First-principles data

[r2SCANh] Nb6Mg3O11 in P-3m1, Ba_Mg (6-fold site), substituted fraction x = 1/6: calculated largest gap near EF = 1.418 eV, calculated HOMO-LUMO energy gap ΔEHL = 1.418 eV
[r2SCAN+D3(BJ)-ATM] In2ZnSe4 in P-42m, Zn_In⁰, 28-site supercell, all Δμ = 0 relative to the elemental phases: defect formation energy = 1.2 eV
[rev-vdW-DF2] Ti7Al in Fm-3m: density of states N(E) averaged over approximately EF ± 0.4 eV = 1.528 states/eV per atom
[r²SCAN] CrVMoO7 in P-1: calculated largest gap near EF = 1.671 eV, calculated HOMO-LUMO energy gap ΔEHL = 1.671 eV
[rev-vdW-DF2] B2 RuHf in Pm-3m: calculated energy gap = 0.0 eV
[r²SCAN] Na2BiInSe4 in P2/m, neutral Na-on-In antisite, 32-atom cell, from the pure elements: defect formation energy = 1.0 eV
[r²SCAN] (010) Co2RhSc3Ge3 surface in Amm2, 16.6 Å slab: electron work function = 3.7 eV
[GAM] Hf6C5 in R-3m: density of states N(E) averaged over approximately EF ± 0.4 eV = 0.416 states/eV per atom
[r²SCAN] Hf8C3N2 in C2/m, B_C (site 2 of 2), substituted fraction x = 1/6: density of states N(E) averaged over approximately EF ± 0.4 eV = 0.371 states/eV per atom
[PBEsol] V2Hf2C3 in C2/m: separation of the closest pair of atoms = 2.008 Å
[PBEsol] (010) Al5Cu2CoRu surface in Imm2, 6.2 Å slab: average distance from each atom to its closest neighbor = 2.429 Å, z_max − z_min of the slab's atomic positions = 4.387 Å, separation of the closest pair of atoms = 2.405 Å
[SevenNet-l3i5 (machine-learned potential)] Cu2GeSe3 in Cmc2_1: V/N = 22 Å^3/atom [lab value: Cu2GeSe3 (Cc): volume 21.48 Å³/atom (293 K, diffraction)]
[N12] ordered Hg0.5Zn0.5Se0.25Te0.75 in P3m1, V_Hg⁰ (next to 1 Se and 3 Te), 32-site supercell, all Δμ = 0 relative to the elemental phases (remark: doubtful: it includes the strain energy of another functional's geometry): defect formation energy = 1.2 eV
[HSE06] (001) VCa3N3 surface in Cmcm, 10.0 Å slab: ionization energy = 3.3 eV
[HSE06] Cd3BeTe2Se2 in Cmm2: calculated energy gap = 1.8 eV
[r²SCAN] CuAl2-type Sn2Fe, Nb_Fe, substituted fraction x = 1/8 (remark: not the ground state): ΔE_sub = -0.5 eV
[r²SCAN] Au12InSb3 in Fmm2: V/N = 19 Å^3/atom
[r2SCAN+D3(BJ)] AuYO2 in R-3m: ΔHf = -2.5 eV per atom
[WC] (110) Al4Mn surface in I4/m, 13.2 Å slab: net magnetization = 0.4 μ_B/atom
[PBEsol+DMFT] (001) perovskite VYO3 surface in Pnma, 5.2 Å slab: maximum PM-phase persistent d-shell moment = 1.906 Bohr magnetons, largest instantaneous d-electron local moment = 2.135 Bohr magnetons
[LDA] NaLi3H4Se4 in P2 (remark: doubtful: it includes the strain energy of another functional's geometry): energy of mixing ΔE_mix (reference states: LiHSe and NaHSe, both in space group Ama2) = 8.536 meV atom⁻¹
[HSE06] Al2Ir3Ta in P4/mmm, V_Ta⁰, 24-site supercell, all Δμ = 0 relative to the elemental phases (remark: doubtful: it includes the strain energy of another functional's geometry): defect formation energy = 4.2 eV
[PBEsol+DMFT] GaCo3Sc2 in R-3m, V_Ga⁰, 24-atom supercell: maximum PM-phase persistent d-shell moment = 0.487 Bohr magnetons, largest instantaneous d-electron local moment = 1.500 Bohr magnetons
[HISS] (010) MoTa2Zr2C5 surface in Imm2, 4.5 Å slab (remark: doubtful: it includes the strain energy of another functional's geometry): E_surf = 1.7 J m⁻²